{"compound": "triclinic MgGa2Se3Te", "space_group": "P1, No. 1", "system": "ε_[010] = -0.75%, uniaxial", "method": "PBEsol", "strain energy Es [meV per atom]": 0.141, "axial stress under uniaxial loading (tensile positive) [GPa]": -0.226}
{"compound": "Ta2Se3", "space_group": "P21/m", "system": "-1% biaxial strain in the (010) plane", "method": "PBEsol", "remark": "without LO-TO splitting", "highest-frequency Γ mode without LO–TO splitting [cm⁻¹]": 286}
{"compound": "trigonal Li3LaBi2", "space_group": "P-3m1, No. 164", "method": "LAK", "average volume per atom [Å3/atom]": 25.8, "expt.": "volume 24.06 Å³/atom (200 K, diffraction)"}
{"compound": "monoclinic AuAsCO", "space_group": "P21/m, No. 11", "method": "rVV10", "me* [m0]": 0.68}
{"compound": "orthorhombic InGa3Al2As6", "space_group": "Pmm2, No. 25", "method": "PET-OMAD-S (machine-learned potential)", "compression modulus [GPa]": 62}
{"compound": "2H-YCuO2", "space_group": "P63/mmc", "system": "+0.8% biaxial strain in the (10-10) plane", "method": "WC", "strain energy Es [meV per atom]": 1.543, "mean in-plane normal stress in the tension-positive convention [GPa]": 2.006}
{"compound": "cubic V6RhNi", "space_group": "Pm-3, No. 200", "method": "vdW-DF-cx", "electronic density of states near the Fermi level (within about 0.2 eV) [states/eV per atom]": 1.029}
{"compound": "rhombohedral InGaY2N4", "space_group": "R3m, No. 160", "method": "PBEsol", "Debye temperature from elastic wave velocities [K]": 335.6}
{"compound": "tetragonal Sn2PbSi5", "space_group": "P-42m, No. 111", "system": "ε_[001] = -0.75%, uniaxial", "method": "PET-MAD-S 1.6 (machine-learned potential)", "strain energy Es [meV per atom]": 0.276, "axial stress under uniaxial loading (tensile positive) [GPa]": -0.458}
{"compound": "tetragonal Rb2CrH5", "space_group": "P4/mmm, No. 123", "method": "r2SCAN+rVV10", "remark": "not the ground state", "net spin moment [μB per atom]": 0.38}
{"compound": "monoclinic LaAlSeS", "space_group": "Pm, No. 6", "system": "biaxial ε∥ = +1.6%, (001) plane", "method": "HSE06", "computed direct gap Eg,dir [eV]": 1.384}
{"compound": "monoclinic SrCaBi4O8", "space_group": "Cm, No. 8", "method": "optB88-vdW", "computed direct gap Eg,dir [eV]": 2.817}
{"compound": "D019 WCo3", "space_group": "P63/mmc, No. 194", "system": "biaxial ε∥ = -3%, (0001) plane", "method": "r2SCAN", "(0001) out-of-plane strain [%]": 1.802}
{"compound": "cubic ordered Ba0.25Ca0.75Te", "space_group": "Pm-3m, No. 221", "method": "PBEsol", "me* [m0]": 0.34}
{"compound": "hexagonal BaCdCO3F2", "space_group": "P63/m, No. 176", "method": "r2SCAN+D4", "computed direct gap Eg,dir [eV]": 4.408}
{"compound": "tetragonal WRu2Pt", "space_group": "P4/mmm, No. 123", "method": "WC", "electronic density of states near the Fermi level (within about 0.2 eV) [states/eV per atom]": 0.493, "average vF [10⁵ m/s]": 5.332}
{"compound": "monoclinic titanium(IV) nitride", "space_group": "C2/m, No. 12", "method": "MGGAC", "orientationally averaged effective hole mass (harmonic average) [m0]": 0.570}
{"compound": "C54-titanium disilicide", "system": "ε_[100] = -2.4%, uniaxial", "method": "PBEsol", "average volume per atom [Å3/atom]": 13.6, "expt.": "unstrained TiSi2 (Fddd): volume 14.14 Å³/atom (diffraction)"}
{"compound": "tetragonal Ti4ZrCu", "space_group": "P4/mmm, No. 123", "method": "LDA", "heat of formation [eV per atom]": -0.03}
{"compound": "Ti2AlN", "space_group": "R-3m", "method": "LDA", "heat of formation [eV per atom]": -1.36}
{"compound": "rhombohedral NaBiSeTe", "space_group": "R3m, No. 160", "method": "r2SCAN", "isotropic average of the lattice thermal conductivity tensor at 300 K [W m-1 K-1]": 1.117, "κL (⊥ c, 300 K) [W m-1 K-1]": 1.346, "c-axis lattice thermal conductivity at 300 K [W m-1 K-1]": 0.658, "mean κ_lat of the monoisotopic crystal at T = 300 K [W m-1 K-1]": 1.119}
{"compound": "monoclinic TaSb4", "space_group": "C2/c, No. 15", "system": "same cell size and shape as VSb4", "method": "LDA", "computed bandgap [eV]": 0.00}
{"compound": "Cs2CdBr", "space_group": "Cmcm", "method": "r2SCAN+SOC", "heat of formation [eV per atom]": -1.05}
{"compound": "tetragonal Ta3Nb4", "space_group": "I4/mmm, No. 139", "method": "HSE06", "lowest ω_opt(Γ) (< 0 if imaginary) [cm⁻¹]": 35.13}